AgPb$_2$Br$_5$ (space group C2/c), at 2 gigapascals by r2SCAN meta-GGA → unit-cell parameter a 16.44 Å, unit-cell edge length b 6.935 Å, unit-cell edge length c 7.953 Å, density 6.793 g/cm^3, average nearest-neighbor distance 2.875 Å, min. Pb–1NN distance 2.953 Å [expt.: AgPb2Br5 (C2/c): a = 16.697, b = 7.053, c = 7.982 Å (crystal structure determination, on the paper's own axes)]
CdZn$_3$TeSe$_3$ (space group Pm) by Stillinger-Weber (force field) (remark: without LO-TO splitting) → highest phonon wavenumber at q = 0 (without LO–TO splitting) 321 cm-1
Zr$_2$NbC$_2$ (space group C2/c) by TM → D(E) averaged from about 0.2 eV below to about 0.2 eV above E$_F$ 0.431 states/eV per atom
SrCaO$_2$ (space group I4$_1$/amd) by r2SCAN meta-GGA (remark: without LO-TO splitting) → highest phonon wavenumber at q = 0 (without LO–TO splitting) 359 cm-1
CdHg$_2$Zn$_2$S$_5$ (space group I$\bar{4}$m2) by HSE06 hybrid DFT → softest optical mode frequency at q = 0 (negative if unstable) 27.42 cm-1
TaMoN (space group P4/nmm) by WC → D(E) averaged from about 0.2 eV below to about 0.2 eV above E$_F$ 0.260 states/eV per atom
Ba$_2$MgSb$_2$ (space group Cmc2$_1$) by PET-MAD-S 1.6 (machine-learned potential) (remark: without LO-TO splitting) → highest phonon wavenumber at q = 0 (without LO–TO splitting) 230 cm-1
TiSTe (space group P-6m2), at 1.5 GPa by r2SCAN+D3(BJ) → mean atomic volume 22.0 Å3/atom
AlAgZn (space group P$\bar{6}$m2) by r2SCAN meta-GGA → softest optical mode frequency at q = 0 (negative if unstable) -38.81 cm-1
ScPb (space group Cmcm) by HSE06 hybrid DFT → mean atomic volume 25.1 Å3/atom
In$_2$PAs (space group P3m1) by DFT (PBEsol) → formation enthalpy -0.19 eV atom⁻¹
BeSe (space group P4$_2$/mnm), under uniaxial strain of -2% in the [001] direction by DFT (PBEsol) → softest optical mode frequency at q = 0 (negative if unstable) 37.67 cm-1, average lattice thermal conductivity at room temperature 40.16 W m⁻¹ K⁻¹, κ$_L$ (⊥ c, 300 K) 32.84 W m⁻¹ K⁻¹, lattice thermal conductivity κ$_L$ along c at room temperature 54.81 W m⁻¹ K⁻¹, mean phonon thermal conductivity κ$_{ph}$ at room temperature, excluding phonon-isotope scattering 52.15 W m⁻¹ K⁻¹